PBEsol gives the (112̄0) face of IrCoSi₄ (space group R3̄m) (5.8 Å film) a work function of 4.90 eV.

PBE gives the (110) face of ScCoTe (space group F4̄3m) (6.4 Å film) a work function of 3.52 eV.

r2SCAN predicts that the (001) face of CuZr₂ (space group I4/mmm) (22.1 Å film) has a work function of 3.79 eV.

PBE predicts that the (100) face of platinum dibismuthide (PtBi₂) (space group I4/mmm) (5.1 Å film) has a work function of 3.93 eV.

PBEsol predicts that the (101̄0) face of hcp aluminum (space group P6₃/mmc) (14.8 Å film) has a work function of 4.28 eV. In the lab, Al (Fm-3m) shows a work function of 4.28 eV (clean metal electrode).

SCAN predicts that the (111) face of iron (Fe) (space group Fm3̄m) (9.8 Å film) (remark: doubtful) has a work function of 5.30 eV. Experiment gives Fe (Im-3m) a work function of 4.81 eV ((111) face).

PBE gives an isolated sheet of HfSnSe₄ (space group P2/m) (3 layers) a work function of 5.81 eV.

BLYP gives the (112̄0) face of ordered In₀.₅Ga₀.₅Te (space group R3̄m) (8.5 Å film) a work function of 4.35 eV.

r2SCAN predicts that a slab model of the (100) surface of TiGa₃ (about 8 Å thick) has a work function of 4.48 eV.

PBEsol predicts that the (101̄0) face of Pt₂Al₃ (space group P3̄m1) (14.6 Å film) has a work function of 4.70 eV.

PBE predicts that a slab model of the (100) surface of CdAl₂ (about 7 Å thick ({110} on the underlying cubic axes), with Zn for the outermost Cd) has a work function of 4.18 eV.

PBEsol predicts that a (001) film of CrO2 (about 7 Å thick, with Se for the outermost O) has a work function of 4.69 eV.

PBEsol predicts that the (110) face of eta-AuSn₄ (space group Ccce) (5.8 Å film) has a work function of 4.27 eV.

PBEsol gives the (111) face of nickel disilicide (NiSi₂) (space group Fm3̄m) (6.2 Å film) a work function of 4.56 eV. Measurements on NiSi2 (Fm-3m) find a work function of 5.03 eV.

revPBE gives the (10-10) surface of Mg5In (space group P-62m) (9.6 Å film) a work function of 2.89 eV.

PBEsol+D3(BJ) predicts that the (111) surface of Mg3Bi (space group Pm-3m) (15.8 Å film) has a work function of 3.69 eV.

r²SCAN+SOC gives the (010) face of TiTaSi₄ (space group Amm2) (3.5 Å film) a work function of 4.72 eV.

r2SCAN gives the (001) surface of rock-salt LuBi (space group Fm-3m) (15.3 Å film) a work function of 3.97 eV.

r2SCAN gives the (110) surface of B2 MgY (space group Pm-3m) (16.1 Å film) a work function of 3.67 eV.

WC gives the (010) face of TiPtSi₂ (space group P2₁/m) (3.7 Å film) a work function of 4.55 eV.

LDA gives the (100) face of InB₂P₃ (space group Imm2) (5.1 Å film) a work function of 5.36 eV.

PBEsol predicts that the (001) face of B32 sodium thallide (11.2 Å film) has a work function of 2.98 eV.

LDA predicts that the (010) face of ordered Zr₀.₅Ti₀.₅Si₂ (space group Amm2) (5.4 Å film) has a work function of 4.61 eV.

PBEsol gives the (001) face of rock-salt thorium mononitride (space group Fm3̄m) (5.1 Å film) a work function of 3.28 eV. Experimentally, ThN (Fm-3m) has a work function of 3.1 eV.

PBE predicts that the (001) face of rutile-type iridium dioxide (7.9 Å film) has a work function of 4.94 eV.

PBE gives the (110) face of Heusler ScCu₂In (4.5 Å film) a work function of 4.00 eV.

PBEsol predicts that the (100) face of Ru₅Rh₂ (space group C2/m) (13.2 Å film) has a work function of 4.82 eV.

r²SCAN+D3(BJ) predicts that the (100) face of ordered Sc₀.₈In₀.₂N (space group C2/m) (13.8 Å film) has a work function of 3.30 eV.

r²SCAN+rVV10 gives the (010) face of titanium monosilicide (TiSi) (space group Cmmm) (12.3 Å film) a work function of 3.62 eV.

LDA predicts that the (100) face of In₂GaAl₃As₆ (space group C2/m) (13.6 Å film) has a work function of 4.57 eV.

PBE predicts that the (112̄0) face of AuCoAs₂ (space group P3̄m1) (3.8 Å film) has a work function of 4.54 eV.

LDA gives Bi substituting for Sn in a sheet of TiSnS2Se2 (16.7% Bi) a work function of 6.09 eV.